First-principles data

trigonal Zn₃HgS₃Se (space group P3m1, no. 156) by DFT (PBE) → lattice constant a 3.963 Å, c 13.25 Å, ρ_calc 5.269 g/cm^3, nearest-neighbor distance averaged over all atoms 2.407 Å
tetragonal Mn₂AsCl (space group P4mm, no. 99), (001) biaxial strain, ε = +2.4% by rev-vdW-DF2 → lattice constant a 3.996 Å, c 5.170 Å, ρ_calc 4.430 g/cm^3, nearest-neighbor distance averaged over all atoms 2.440 Å, d_min(As–first shell) 2.463 Å, distance from As to its farthest first-shell neighbor 2.463 Å
chalcopyrite copper gallium telluride by DFT (PBE) → lattice constant a 6.093 Å, c 12.16 Å, ρ_calc 5.715 g/cm^3, nearest-neighbor distance averaged over all atoms 2.615 Å, d_min(Cu–first shell) 2.592 Å, distance from Cu to its farthest first-shell neighbor 2.592 Å [experimental value: a = 6.013, c = 11.92 Å (chalcopyrite), density 5.99 g/cm³ (chalcopyrite)]
MnBiS2Cl (space group C2/m), +3% biaxial strain in the (001) plane by DFT (PBEsol) → lattice constant a 12.62 Å, b lattice parameter 3.950 Å, c 8.983 Å, ρ_calc 5.393 g/cm^3, nearest-neighbor distance averaged over all atoms 2.542 Å, d_min(Bi–first shell) 2.619 Å
cubic Nb₃Mg (space group Pm3̄n, no. 223) by DFT (PBEsol) → lattice constant a 5.226 Å, ρ_calc 7.051 g/cm^3, nearest-neighbor distance averaged over all atoms 2.690 Å, d_min(Nb–first shell) 2.613 Å, distance from Nb to its farthest first-shell neighbor 3.200 Å
orthorhombic SnGe (space group Imm2, no. 44) by DFT (r2SCAN) → lattice constant a 4.324 Å, b lattice parameter 4.338 Å, c 30.78 Å, ρ_calc 5.503 g/cm^3, nearest-neighbor distance averaged over all atoms 2.622 Å, min. NN distance for Sn 2.651 Å
tetragonal dihafnium nitride (Hf₂N) (space group P4₂/mnm, no. 136), (001) biaxial strain, ε = +2.25% by DFT (PBEsol) → lattice constant a 5.406 Å, c 3.186 Å, ρ_calc 13.23 g/cm^3, nearest-neighbor distance averaged over all atoms 2.226 Å, d_min(Hf–first shell) 2.226 Å, distance from Hf to its farthest first-shell neighbor 2.268 Å
CsCl-type rubidium chloride by DFT (PBE) → lattice constant a 4.000 Å, ρ_calc 3.137 g/cm^3, nearest-neighbor distance averaged over all atoms 3.464 Å, d_min(Cl–first shell) 3.464 Å, distance from Cl to its farthest first-shell neighbor 3.464 Å [experimental value: RbCl (NaCl type, Fm-3m): density 2.76 g/cm³]
rhombohedral Zn₁₇La₂ (space group R3̄m, no. 166) by DFT (PBE) → lattice constant a 9.139 Å, c 13.34 Å, ρ_calc 7.170 g/cm^3, nearest-neighbor distance averaged over all atoms 2.672 Å [experimental value: a = 9.132, c = 13.334 Å (diffraction)]
tetragonal Ti₃Ag₂La₂O₁₀ (space group I4/mmm, no. 139) by DFT (LDA) → lattice constant a 3.795 Å, c 27.84 Å, ρ_calc 6.601 g/cm^3, nearest-neighbor distance averaged over all atoms 1.977 Å, d_min(O–first shell) 1.737 Å, distance from O to its farthest first-shell neighbor 1.949 Å [experimental value: a = 3.825, c = 28.884 Å (diffraction)]
SrCaSn2O6 (space group Imm2) by DFT (r2SCAN) → lattice constant a 5.696 Å, b lattice parameter 7.989 Å, c 5.702 Å, ρ_calc 5.902 g/cm^3, nearest-neighbor distance averaged over all atoms 2.128 Å
orthorhombic ZnMnCdS₃ (space group Imm2, no. 44), (001) biaxial strain, ε = +0.75% by DFT (PBEsol) → lattice constant a 3.898 Å, b lattice parameter 3.915 Å, c 16.65 Å, ρ_calc 4.298 g/cm^3, nearest-neighbor distance averaged over all atoms 2.368 Å, d_min(Zn–first shell) 2.335 Å